lithium hafnium oxide Li₈HfO₆ (R3̄), (0001) in-plane biaxial strain of +1.6% by MACE-MPA-0 (machine-learned potential) => E_strained − E_unstrained 2.949 meV per atom, mean in-plane stress σ_∥ (positive = tensile) 3.169 GPa
4H-carborundum (P6₃mc), (0001) in-plane biaxial strain of +1.5% by CHGNet 0.3.0 (machine-learned potential) => V/N 10.7 Å3/atom [measured: unstrained SiC (R3m): volume = 10.36 Å³/atom (diffraction)]
Nb-Cu compound NbCu₂ (P6₄22), under 4.5 GPa pressure by PET-MAD-S 1.6 (machine-learned potential) => V/N 13.8 Å3/atom
Pb₃Si₃C₄Ge₂ (P3m1), keeping the Sn₃Si₃C₄Ge₂ lattice by rev-vdW-DF2 => mean nearest-neighbour (NN) spacing 2.129 Å, average distance from the Pb site to its first coordination shell 2.205 Å
tin cadmium zinc oxide SnCdZn₄O₆ (Cm) by DFT-HSE06 => calculated lowest direct band-gap energy E_dir 2.090 eV
HfZrSi2 (P21/c), -1.5% uniaxial strain along [001] by PET-MAD-S 1.6 (machine-learned potential) => V/N 17.2 Å3/atom
lead germanide PbGe₃ (P3m1) by rSCAN (remark: without LO-TO splitting) => maximum zone-center phonon frequency (no LO-TO splitting) 253 cm⁻¹
cinnabar mercury(II) telluride by DFT-PBE => mass density 8.080 g/cm3, mean nearest-neighbour (NN) spacing 2.745 Å, lattice constant c 10.40 Å, d_min(Hg–any atom) 2.745 Å [measured: HgTe (F-43m): density = 8.17 g/cm³]
barium zirconium ruthenium oxide Ba₃ZrRu₂O₉ (P6₃/mmc), (0001) in-plane biaxial strain of -1.2% by DFT-PBEsol => electronic density of states near the Fermi level (within about 0.4 eV) 0.439 states/eV per atom, E_strained − E_unstrained 3.427 meV per atom, mean in-plane stress σ_∥ (positive = tensile) -3.293 GPa
InSc2N3 (I4/mmm) by DFT-PBEsol => V/N 11.6 Å3/atom
Bi4S3Te3, sheet by DFT-PBEsol (remark: doubtful) => ionization potential (IP) 5.36 eV
ordered GaSe₀.₇₅S₀.₂₅ (P3m1) by DFT (LDA) => electron effective mass 0.14 m₀
WSiC2 (P63mc), -1.2% biaxial strain in the (10-10) plane by DFT-PBE => lattice constant c 11.15 Å, mass density 8.438 g/cm3, mean nearest-neighbour (NN) spacing 1.929 Å, minimum first-shell distance around Si 1.873 Å, maximum first-shell bond length around silicon 1.941 Å, (101̄0) out-of-plane strain 0.895 %
ordered Sc₀.₅In₀.₅N (P1̄) by r2SCAN+rVV10 (remark: doubtful: it includes the strain energy of another functional's geometry) => total-energy difference E − E(ordered C2/m) 0.832 meV per atom
SrRuO3 (I4/mcm) by PET-OMat-S (machine-learned potential) => V/N 12.4 Å3/atom [measured: SrRuO3 (Pnma): volume = 12.08 Å³/atom (diffraction)]
ordered Hf₀.₆Zr₀.₄N (C2/m), (001) in-plane biaxial strain of +4.5% by DFT-PBE => V/N 12.6 Å3/atom
A15 trivanadium silicide, (001) in-plane biaxial strain of +1% by DFT-r2SCAN => calculated band-gap energy 0.00 eV [measured: unstrained V3Si (Pm-3n): band gap = 0 eV (a metal, no gap)]
ordered LiCl₀.₇₅Br₀.₂₅ (R3̄m) by DFT-HSE06 => calculated band-gap energy 6.30 eV
rhombohedral elemental antimony, +1.2% strain applied along the [0001] axis by DFT-PBEsol (remark: doubtful: the k-mesh, or the interpolation on it, may be too coarse) => electronic density of states near the Fermi level (within about 0.2 eV) 0.076 states/eV per atom
MnBr2, sheet by PBEsol+U => net magnetization 1.67 μB/atom
Zr₇P₄O₈ (P1̄), +1.5% strain applied along the [010] axis by DFT-r2SCAN => calculated lowest direct band-gap energy E_dir 1.123 eV
YAlO₃ (yttrium monoaluminate) (R3̄c) by DFT-PBE (remark: without LO-TO splitting) => maximum zone-center phonon frequency (no LO-TO splitting) 739 cm⁻¹
antifluorite Na2Se (Fm-3m), +2% biaxial strain in the (110) plane, other dimensions held by DFT-PBEsol => E_strained − E_unstrained 2.467 meV per atom, mean in-plane stress σ_∥ (positive = tensile) 1.140 GPa
tantalum tungsten carbide Ta₃W₂C₅ (Immm) by DFT-PBE => maximum first-shell bond length around tungsten 2.235 Å